Computed values

wurtzite zinc monoselenide (P6_3mc) / MACE-MPA-0 (machine-learned potential) / mean atomic volume 24 Å³/atom; vs observed: volume = 22.39 Å³/atom (diffraction)
orthorhombic TiSn3O8 (Cmmm) / GGA-PBEsol / lattice parameter a 6.678 angstrom / cell parameter along the b axis 6.688 angstrom / unit cell dimension c 6.317 angstrom
rhombohedral TiTaC (R3m) / PET-OMat-S (machine-learned potential) / compression modulus 173 GPa
monoclinic BiSb3Se2Te4 (Cm) / GGA-PBE / mean atomic volume 33 Å³/atom
orthorhombic TiTaAl6 (Cmmm), neutral Al monovacancy (V_Al) (site 3 of 3), 32-atom simulation cell, with respect to the elemental phases / GGA-PBE (remark: doubtful: it includes the strain energy of another functional's geometry) / E_f 2.1 eV
full-Heusler NbFe2Al (Fm-3m), neutral Nb vacancy, 32-atom cell, from the pure elements / LAK (remark: doubtful: it includes the strain energy of another functional's geometry) / E_f 3.3 eV
trigonal SnSi2Ge3(11-20) surface (P3m1), hydrogen-terminated film, 4.1 Å thick / PET-OMAD-S (machine-learned potential) / γ (relative to bulk and molecular H2) 0.227 J/m²
layered LiCoO2 (R-3m), (11-20) surface, 7.0 Å film / LAK (remark: doubtful: it includes the strain energy of another functional's geometry) / surface energy per unit area 2.7 J/m²
tetragonal RuNiSi4(101) surface (P4/mmm), 9.6 Å thick / r²SCAN / electron work function 5.1 eV
trigonal MgIn2HfO6(11-20) surface (P-3m1), 7.0 Å thick / GGA-PBEsol / E_vac − E_CBM 4.0 eV
rhombohedral LiCo3Fe3Ge4 (R3m) / GGA-PBE / E_form -0.2 eV atom⁻¹
diamond cubic Si (Fd-3m), (111) surface, 18.8 Å film, hydrogen-capped / r²SCAN / E_vac − E_CBM 3.8 eV
orthorhombic Ag2CuSn(100) surface (Pmn2_1), 4.6 Å thick / GGA-PBEsol / electron work function 4.5 eV
B2 MgAu(110) surface, 6.9 Å thick / DFT-LDA / electron work function 4.3 eV
trigonal Ag2LiCl2Br(11-20) surface (P3m1), 3.8 Å thick / PBE+D3 / ionization potential 6.2 eV
YGa2, (11-20)-oriented film, approximately 13 Å thick, with Pb on the outermost Ga sites / WC / electron work function 4.0 eV
hexagonal NiMoP2 (P6_3/mmc) / GGA-PBE / density of states N(E) averaged over approximately EF ± 0.2 eV 0.309 states/eV per atom
orthorhombic TiWO5(100) surface (Pmn2_1), 9.4 Å thick / WC / E_vac − E_CBM 5.6 eV
alpha-platinic oxide (P-3m1), ultrathin sheet, N = 4 layers / DFT-LDA / orientationally averaged effective hole mass (harmonic average) 1.602 mₑ
BiSbTe3 (R3m), sheet, 3 layers / PBE+D3(BJ) (remark: doubtful) / ionization potential 4.8 eV
monoclinic ZrSnSe4 (P2/m), ultrathin sheet, number of layers: 1 / PBE+D3(BJ) / electron work function 5.8 eV
rocksalt zirconium(III) nitride (Fm-3m) / optB86b-vdW (remark: doubtful: it includes the strain energy of another functional's geometry) / E_form -2.0 eV atom⁻¹; vs observed: formation enthalpy = -87 kcal/mol (298 K)
orthorhombic Hf2Mo2CN(100) surface (Cmmm), 10.4 Å thick / GGA-PBE (remark: doubtful: it includes the strain energy of another functional's geometry) / surface energy per unit area 2.1 J/m²
HfTiGeSi3 (C2), (100) surface, 6.5 Å film / r²SCAN / calculated bandgap energy 0.0 eV
rocksalt rubidium bromide(110) surface (Fm-3m), 7.3 Å thick / DFT-LDA / ionization potential 5.1 eV
monoclinic GeSiO4 (Pc), neutral interstitial H atom (H_i), supercell size: 24 atoms / GGA-PBEsol (remark: doubtful) / maximum local spin moment 0.109 μB
orthorhombic WMo3C4 (Imm2) / GGA-PBEsol / density of states N(E) averaged over approximately EF ± 0.2 eV 0.194 states/eV per atom / polycrystalline shear modulus in the Voigt-Reuss-Hill approximation 268.5 GPa / VRH-averaged elastic modulus E 652.6 GPa
orthorhombic CoPd2Ni3 (Amm2) / MACE-MPA-0 (machine-learned potential) / lowest zone-center optical phonon frequency (negative if imaginary) 120.8 1/cm
tetragonal Sr2TiZrO6 (P4/mmm) / MACE-MPA-0 (machine-learned potential) / mean atomic volume 13 Å³/atom
hexagonal dirubidium carbonate (P6_3/mcm) / MACE-MPA-0 (machine-learned potential) / mean atomic volume 18 Å³/atom; vs observed: Rb2CO3 (P21/c): volume = 17.98 Å³/atom (diffraction)
anti-NiAs-type niobium(III) nitride(10-10) surface, 10.2 Å thick / GGA-PBEsol / electron work function 3.8 eV; vs observed: NbN (phase not stated): work function = 3.92 eV
cubic Mg3Ni20B6 (Fm-3m), neutral Mg antisite on the Ni site (Mg_Ni) (3-fold site), supercell size: 29 atoms / GGA-PBEsol / mean outward relaxation of the nearest neighbours around the defect 0.136 angstrom / greatest distance moved by any host atom 0.266 angstrom